Calculated properties

RbMnSb in P4/nmm by PBEsol (remark: not the ground state) => calculated band gap 0.00 eV
CuPt-ordered InAlP2 in R3m by PBE0@PBE => calculated band gap 2.70 eV [measured: Al0.5In0.5P (alloy, F-43m): smallest direct gap = 2.69 eV (film, 5 K)]
TaMoSe2S2 in Cm, No. 8, 2D sheet, 1 layer by LDA => calculated band gap 0.00 eV
ScAlN2 in P4/mmm, (110) surface, 4.3 Å film by r²SCAN => calculated band gap 1.46 eV